Compound; Space group; System; Method; Remark; Result; experiment
ZnSiO3; Cm; +2% uniaxial strain along [001], other dimensions held; rigid-ion Morse (force field); -; "strain energy per atom 2.797 meV per atom; axial stress under uniaxial loading (tensile positive) 4.299 GPa"; -
MoReS3Se; Pmm2; -0.8% uniaxial strain along [010]; rev-vdW-DF2; -; "lattice constant a 3.164 Å; unit-cell parameter b 12.40 Å; lattice constant c 5.535 Å; mass density 6.995 g/cm3; mean distance to the closest neighbouring atom 2.422 Å; minimum distance from Mo to its nearest neighbors 2.395 Å"; -
Ru2NiAl3; Cmmm; -1.5% biaxial strain in the (001) plane; DFT-PBEsol; -; atomic volume 12.5 Å^3/atom; -
fcc Ir; Fm-3m; -; DFT-PBE; -; atomic volume 14.4 Å^3/atom; volume = 14.15 Å³/atom (diffraction)
L11 CuNi; -; -; AM05; -; magnetic moment 0.08 Bohr magnetons per atom; -
Pb2Lu2O7; C2/m; -; r2SCAN+rVV10; -; softest optical mode frequency at q = 0 (negative if unstable) -137.7 cm-1; -
CdBa2GeO5; Pmm2; -; MACE-MPA-0 (machine-learned potential); -; atomic volume 17.6 Å^3/atom; -
HfGeO4; Cmmm; +3.6% shear strain between [001] and [100]; MACE-MPA-0+D3(BJ) (machine-learned potential); -; "strain energy per atom 7.178 meV per atom; shear stress σ_s 5.797 GPa"; -
CuAu-ordered GaAlAs2; P-4m2; -; DFT (LDA); -; atomic volume 22.1 Å^3/atom; -
TiSi2O6; C222; +2% biaxial strain in the (001) plane; DFT-PBEsol; -; calculated band gap E_g 4.10 eV; -
ScSbSeTe2; -; ultrathin sheet, on the lattice of AsSbSeTe2; MACE-MPA-0 (machine-learned potential); -; softest optical mode frequency at q = 0 (negative if unstable) 36.22 cm-1; -
SiZr2TiO8; P-4m2; -; DFT-PBE; -; "mass density 5.008 g/cm3; mean distance to the closest neighbouring atom 1.945 Å; lattice constant a 3.440 Å; lattice constant c 10.83 Å; ⟨d⟩ from the Si site to its 4 NNs 1.878 Å"; -
Cr4ZrHfN6; P3m1; on the lattice of HfZrTi4N6; RPBE; doubtful; DOS within ~0.4 eV of E_F 0.837 states/eV per atom; -
LaB6; Pm-3m; -; PET-MAD-S 1.6 (machine-learned potential); -; "longitudinal wave velocity of the polycrystalline aggregate 7.290 km/s; transverse sound velocity v_t of the polycrystalline aggregate 4.419 km/s; Debye temperature (elastic) 666.6 K"; Debye temperature = 438 K (calorimetric)
monoclinic Cr3Se4; -; -0.8% uniaxial strain along [010]; DFT (LDA); -; calculated band gap E_g 0.00 eV; -
AlGaP2; P3m1; -; DFT-PBEsol; -; atomic volume 20.3 Å^3/atom; -
B2TaNbO8; I-4m2; -1% uniaxial strain along [110]; DFT-PBEsol; -; orientationally averaged effective hole mass (harmonic average) 1.880 m₀; -
anti-CdCl2-type Cs2O; R-3m; +2.4% biaxial strain in the (0001) plane; PET-MAD-S 1.6 (machine-learned potential); doubtful: it relaxed to a cell whose proportions differ from the given one's by over 8%; "strain energy per atom 2.106 meV per atom; average in-plane normal stress (+ tensile, − compressive) 0.513 GPa"; -
beta-Sn; I41/amd; -; DFT-PBEsol; -; "DOS within ~0.2 eV of E_F 0.502 states/eV per atom; avg. Fermi velocity v_F 12.39 10⁵ m/s"; -
Ir3RuSi8; C2/m; -; r2SCAN+rVV10; -; atomic volume 15.1 Å^3/atom; -
Nb2TiN3; Immm; +2% uniaxial strain along [001]; DFT-PBE; -; atomic volume 10.5 Å^3/atom; -
Ga4C; R-3m; -; DFT-r2SCAN; -; "DOS within ~0.2 eV of E_F 0.255 states/eV per atom; structural energy difference relative to the P-43m form -91.06 meV per atom"; -
Hf2Pb2P3Cl3; P-6m2; -; DFT-PBE; -; atomic volume 23.1 Å^3/atom; -
In2AlN2As; Pm; +1.6% biaxial strain in the (010) plane; MACE-MPA-0 (machine-learned potential); -; atomic volume 17.6 Å^3/atom; -
SbGaSe2Te; C2/m; +2% biaxial strain in the (100) plane; r2SCAN+D3(BJ); -; atomic volume 26.6 Å^3/atom; -
pyrochlore Ti2Lu2O7; -; -2% biaxial strain in the (001) plane; DFT-PBEsol; -; atomic volume 10.8 Å^3/atom; -
cinnabar-type HgTe; -; +1% biaxial strain in the (0001) plane; HSE06@PBE; -; calculated minimum direct band gap 1.324 eV; unstrained HgTe (zincblende, F-43m): band gap = 0.0 eV (298 K, zero-gap, direct)
HfMo2; Fd-3m; -; DFT-PBEsol; -; atomic volume 17.5 Å^3/atom; volume = 18.13 Å³/atom (diffraction)
Zn3Mg5S7Se; P3m1; -; PET-OMat-S (machine-learned potential); -; "elastic tensor component C44 18.80 GPa; Poisson's ratio (Hill) 0.332; longitudinal wave velocity of the polycrystalline aggregate 5.492 km/s; transverse sound velocity v_t of the polycrystalline aggregate 2.753 km/s; Debye temperature (elastic) 325.9 K"; -
Zn3MgO4; P3m1; +1.6% biaxial strain in the (0001) plane, other dimensions held; DFT-PBEsol; -; calculated minimum direct band gap 1.067 eV; Mg0.25Zn0.75O (alloy, wurtzite, P63mc): band gap = 3.8 eV (film, 300 K, optical absorption)
ZnCdMg2O4; P4/mmm; -; r2SCAN+rVV10; -; atomic volume 10.5 Å^3/atom; -
B1 InN; -; -; DFT (LDA); -; formation enthalpy -0.01 eV atom⁻¹; InN (P63mc): formation enthalpy = -4.2 kcal/mol (298 K)